We ran rev-vdW-DF2 on WMoSTe3 (space group Pmc21) (+3% biaxial strain in the (001) plane) and found that its mean biaxial stress (tension positive) is 4.608 GPa. When Y2LuScO6 (space group P3m1) (+1.5% biaxial strain in the (0001) plane) is calculated with DFT (PBE), the out-of-plane strain ε⊥ for the (0001) orientation is -1.648 %. We ran DFT-LDA on Ga5InN6 (space group Cm) and found that its me* is 0.16 m0. We ran DFT (PBEsol) on β-Ge3N4 (space group P63/m) (-3% biaxial strain in the (0001) plane) and found that its out-of-plane strain ε⊥ for the (0001) orientation is 1.728 %. When M'-YTaO4 (space group P2/c) (+2% uniaxial strain along [001], other dimensions held) is calculated with PET-OMAD-S (machine-learned potential), the ΔE vs. the undeformed cell is 4.445 meV atom⁻¹ and the σ_uniaxial (tensile > 0) is 5.819 GPa. When ScSnSbS4 (space group I-4m2) is calculated with DFT (PBE), the ΔHf is -0.77 eV/atom. We ran PBE+D3(BJ) on ordered Hf0.5Zr0.25Ti0.25S2 (space group P2/m) and found that its min. optical phonon freq. at Γ (imag. as negative) is 23.76 1/cm. When YLuTa2O8 (space group P2) is calculated with DFT (PBEsol), the min. optical phonon freq. at Γ (imag. as negative) is 107.2 1/cm, the mean clamped-ion dielectric constant is 4.734 and the directionally averaged long-wavelength refractive index is 2.176. When Bi2Te2Se (space group R-3m) (-1% biaxial strain in the (0001) plane) is calculated with PET-OMat-S+D3(BJ) (machine-learned potential), the ΔE vs. the undeformed cell is 1.064 meV atom⁻¹ and the mean biaxial stress (tension positive) is -0.493 GPa. When ordered CoGe0.25Si0.75 (space group Pm) is calculated with DFT (PBE), the cell volume per atom is 12.1 Å3/atom. When Ca2P (space group R-3m) is calculated with r2SCAN+D3(BJ), the lattice parameter a is 4.197 angstrom, the lattice constant c is 20.21 angstrom, the mass density is 1.796 g/cm³, the mean nearest-neighbour distance is 2.824 angstrom, the minimum first-shell coordination distance d_min of P is 2.824 angstrom and the longest P bond length in the first coordination shell is 2.824 angstrom. We ran DFT (PBEsol) on TeMoO6 (space group P4/mmm) and found that its mass density is 4.884 g/cm³, its mean nearest-neighbour distance is 1.890 angstrom and its lattice parameter a is 3.788 angstrom. We ran DFT (PBE) on CrVLi2O4 (space group C2/m) and found that its lattice parameter a is 9.935 angstrom, its b lattice parameter is 2.903 angstrom, its lattice constant c is 4.970 angstrom, its mass density is 4.245 g/cm³, its mean nearest-neighbour distance is 2.028 angstrom and its β angle of the conventional unit cell is 99.27 degrees. We ran r2SCAN+D3(BJ) on Cd2MgCaCl8 (space group P2/m) and found that its theoretical direct band gap is 4.452 eV. We ran PBE+SOC on AlCuAgPt (space group Pmmm) (+2% biaxial strain in the (001) plane) and found that its theoretical energy band gap is 0.00 eV. We ran PET-OMat-S (machine-learned potential) on In2AlAsSb2 (space group F222) (-1.5% biaxial strain in the (001) plane) and found that its ΔE vs. the undeformed cell is 3.606 meV atom⁻¹ and its mean biaxial stress (tension positive) is -1.588 GPa. When AgW (space group Cmme) is calculated with SevenNet-l3i5 (machine-learned potential) (remark: doubtful: it relaxed to a cell whose proportions differ from the given one's by over 8%), the cell volume per atom is 17.0 Å3/atom. We ran PBEsol+U on MnZnTe2 (space group Cm) and found that its magnetic moment per atom is 0.00 μB per atom. We ran GFN1-xTB (tight binding) on a 2D sheet of ordered W0.5Mo0.5Se2 (+1.6% uniaxial strain along a shortest lattice vector) and found that its ΔE vs. the undeformed cell is 2.202 meV atom⁻¹ and its 2D uniaxial stress σ (positive in tension) is 1.352 N/m. We ran DFT (PBEsol) on ordered Zr0.75Ti0.25S2 (space group I-42m) and found that its cell volume per atom is 19.9 Å3/atom. We ran PBE+U on Mn2CoPO7 (space group Cm) and found that its cell volume per atom is 11.7 Å3/atom. We ran r2SCAN meta-GGA on W2NbSi6 (space group C2/m) (remark: doubtful: it includes the strain energy of another functional's geometry) and found that its ΔHf is -0.35 eV/atom. When Ge2Si (space group I4/mmm) is calculated with DFT (PBE), the cell volume per atom is 18.9 Å3/atom. We ran DFT (PBE) on γ-Si3N4 (remark: doubtful: it includes the strain energy of another functional's geometry) and found that its ΔHf is -0.95 eV/atom. Measurements on it find a formation enthalpy of -776 kJ/mol (powder, oxide melt drop solution calorimetry).